Calculated properties

At the DFT (r2SCAN) level, Y2HfZrZn12 (space group P-6m2) shows a unit-cell parameter a of 6.004 Å, a c of 8.676 Å, a theoretical density of 7.555 g/cm3 and an average nearest-neighbor distance ⟨d$_{NN}$⟩ of 2.727 Å.
According to r2SCAN+rVV10, Ti2ZrSe2Te4 (space group P3m1) has a unit-cell parameter a of 3.723 Å, a c of 20.81 Å, a theoretical density of 5.686 g/cm3, an average nearest-neighbor distance ⟨d$_{NN}$⟩ of 2.766 Å, a shortest Ti–X distance (X in the first shell) of 2.640 Å and a longest Ti–neighbour distance in the first coordination sphere of 2.786 Å.
At the DFT (r2SCAN) level, WTa2Al8 (space group C2/m) shows a unit-cell parameter a of 9.290 Å, a b of 3.781 Å, a c of 9.927 Å, a theoretical density of 7.420 g/cm3, an average nearest-neighbor distance ⟨d$_{NN}$⟩ of 2.684 Å and a β (conventional cell) of 102.1 degrees.
According to r2SCAN+rVV10, TiSn3S7Te (space group P3m1) has a unit-cell parameter a of 3.653 Å, a c of 24.20 Å, a theoretical density of 4.489 g/cm3 and an average nearest-neighbor distance ⟨d$_{NN}$⟩ of 2.573 Å.
According to HSE06+D3, C$_{16}$H$_{4}$F$_{6}$P$_{2}$Se$_{2}$ (space group P$\bar{1}$) has a unit-cell parameter a of 4.000 Å, a b of 6.217 Å, a c of 16.23 Å, a theoretical density of 2.223 g/cm3 and an average nearest-neighbor distance ⟨d$_{NN}$⟩ of 1.346 Å.
At the hybrid DFT (HSE06) level, Mg$_{2}$SnTe$_{4}$ (space group I$\bar{4}$2m) shows a unit-cell parameter a of 6.510 Å, a c of 12.07 Å, a theoretical density of 4.399 g/cm3 and an average nearest-neighbor distance ⟨d$_{NN}$⟩ of 2.772 Å.
At the DFT (r2SCAN) level, WRu$_{3}$ (space group Imm2) (-1.5% uniaxial deformation along [001]) shows a unit-cell parameter a of 2.761 Å, a b of 8.711 Å, a c of 4.670 Å, a theoretical density of 14.40 g/cm3, an average nearest-neighbor distance ⟨d$_{NN}$⟩ of 2.670 Å and a shortest Ru–X distance (X in the first shell) of 2.666 Å.
At the DFT (r2SCAN) level, TaNb$_{2}$Cr$_{2}$N$_{5}$ (space group Imm2) shows a unit-cell parameter a of 3.046 Å, a b of 4.280 Å, a c of 15.47 Å, a theoretical density of 8.904 g/cm3, an average nearest-neighbor distance ⟨d$_{NN}$⟩ of 2.129 Å and a shortest Cr–X distance (X in the first shell) of 2.106 Å.
At the r2SCAN+D3(BJ) level, ordered Ta$_{2}$Se$_{0.25}$S$_{0.75}$ (space group I4mm) (at a pressure of 6 GPa) shows a unit-cell parameter a of 4.657 Å, a c of 18.20 Å, a theoretical density of 13.65 g/cm3, an average nearest-neighbor distance ⟨d$_{NN}$⟩ of 2.577 Å, a shortest Se–X distance (X in the first shell) of 2.605 Å and a longest Se–neighbour distance in the first coordination sphere of 3.298 Å.
At the DFT (PBEsol) level, CaCu2SiSe3Te (space group Cm) (Cm order with 54% unlike pairs) shows a unit-cell parameter a of 8.094 Å, a b of 8.706 Å, a c of 6.364 Å, a theoretical density of 5.019 g/cm3 and an average nearest-neighbor distance ⟨d$_{NN}$⟩ of 2.415 Å.
According to r2SCAN+D3(BJ), TaMn$_{2}$S$_{6}$ (space group C2/m) (spin-unpolarized) has a unit-cell parameter a of 12.67 Å, a b of 3.251 Å, a c of 7.670 Å, a theoretical density of 5.338 g/cm3 and an average nearest-neighbor distance ⟨d$_{NN}$⟩ of 2.264 Å.
According to hybrid DFT (HSE06), Pb2Zr3O8 (space group C2/m) (+1% biaxial strain in the (010) plane) has a unit-cell parameter a of 12.73 Å, a b of 6.427 Å, a c of 5.598 Å, a theoretical density of 6.308 g/cm3, an average nearest-neighbor distance ⟨d$_{NN}$⟩ of 2.123 Å and a shortest O–X distance (X in the first shell) of 2.066 Å.
According to DFT (r2SCAN), W (space group Fd-3m) has a unit-cell parameter a of 7.359 Å, a theoretical density of 18.38 g/cm3, an average nearest-neighbor distance ⟨d$_{NN}$⟩ of 2.752 Å, a shortest W–X distance (X in the first shell) of 2.602 Å and a longest W–neighbour distance in the first coordination sphere of 3.187 Å. Experimentally, W (Im-3m) has a density of 19.3 g/cm³ (bulk).
At the DFT (r2SCAN) level, InGa3N4 (space group Pmm2) shows a unit-cell parameter a of 3.261 Å, a b of 6.561 Å, a c of 4.632 Å, a theoretical density of 6.367 g/cm3 and an average nearest-neighbor distance ⟨d$_{NN}$⟩ of 1.975 Å.
At the DFT (PBEsol) level, AlSb (space group Cm) shows a unit-cell parameter a of 13.04 Å, a b of 3.193 Å, a c of 7.445 Å, a theoretical density of 5.087 g/cm3, an average nearest-neighbor distance ⟨d$_{NN}$⟩ of 2.747 Å and a β (conventional cell) of 110.0 degrees. As measured, AlSb (cubic, F-43m) has a density of 4.26 g/cm³ (298 K).
At the HSE06+D3 level, AgCN (space group R3m) ((11$\bar{2}$0) in-plane biaxial strain of -0.5%) shows a unit-cell parameter a of 6.305 Å, a c of 5.211 Å, a theoretical density of 3.695 g/cm3, an average nearest-neighbor distance ⟨d$_{NN}$⟩ of 1.442 Å, a shortest C–X distance (X in the first shell) of 1.158 Å and a longest C–neighbour distance in the first coordination sphere of 1.158 Å. When unstrained AgCN (R3m) is measured, a = 5.905 Å (powder, 10 K, neutron diffraction) and the density is 3950 kg/m³, or 3.95 g/cm³ (298 K).
At the hybrid DFT (HSE06) level, YSc2GaN4 (space group P1) (Cm order with 46% unlike pairs) shows a unit-cell parameter a of 3.194 Å, a b of 5.554 Å, a c of 5.617 Å, a theoretical density of 5.351 g/cm3 and an average nearest-neighbor distance ⟨d$_{NN}$⟩ of 2.185 Å.
At the DFT (r2SCAN) level, Ti$_{3}$VO$_{8}$ (space group Immm) ((100) in-plane biaxial strain of -0.75%) shows a unit-cell parameter a of 5.956 Å, a b of 6.395 Å, a c of 6.426 Å, a theoretical density of 4.376 g/cm3, an average nearest-neighbor distance ⟨d$_{NN}$⟩ of 1.932 Å and a shortest O–X distance (X in the first shell) of 1.900 Å.
At the DFT (r2SCAN) level, Ga$_{2}$TeSe$_{2}$ (space group P1) ((001) in-plane biaxial strain of +2.4%) shows a unit-cell parameter a of 7.065 Å, a b of 7.094 Å, a c of 6.916 Å, a theoretical density of 4.909 g/cm3, an average nearest-neighbor distance ⟨d$_{NN}$⟩ of 2.440 Å and a shortest Se–X distance (X in the first shell) of 2.356 Å.
According to DFT (r2SCAN), Mn2IrCo2PdGa2 (space group P-4m2) has a unit-cell parameter a of 4.209 Å, a c of 5.910 Å, a theoretical density of 10.56 g/cm3, an average nearest-neighbor distance ⟨d$_{NN}$⟩ of 2.566 Å, a shortest Ga–X distance (X in the first shell) of 2.567 Å and a longest Ga–neighbour distance in the first coordination sphere of 2.576 Å.
At the DFT (r2SCAN) level, Mg$_{3}$Ni$_{2}$In$_{2}$ (space group R$\bar{3}$m) shows a unit-cell parameter a of 4.505 Å, a c of 21.01 Å, a theoretical density of 5.664 g/cm3 and an average nearest-neighbor distance ⟨d$_{NN}$⟩ of 2.659 Å.
At the DFT (r2SCAN) level, TaGe (space group F$\bar{4}$3m) shows a unit-cell parameter a of 5.815 Å, a theoretical density of 8.567 g/cm3 and an average nearest-neighbor distance ⟨d$_{NN}$⟩ of 2.518 Å.
According to DFT (r2SCAN), Ti$_{3}$IrNi$_{3}$Si$_{5}$ (space group R3m) ((0001) in-plane biaxial strain of -1%) has a unit-cell parameter a of 3.856 Å, a c of 40.72 Å, a theoretical density of 6.199 g/cm3, an average nearest-neighbor distance ⟨d$_{NN}$⟩ of 2.366 Å, a shortest Si–X distance (X in the first shell) of 2.298 Å and a longest Si–neighbour distance in the first coordination sphere of 3.017 Å.
According to DFT (r2SCAN), LaAgAsF (space group P4/nmm) has a unit-cell parameter a of 4.112 Å, a c of 9.061 Å, a theoretical density of 7.387 g/cm3 and an average nearest-neighbor distance ⟨d$_{NN}$⟩ of 2.673 Å.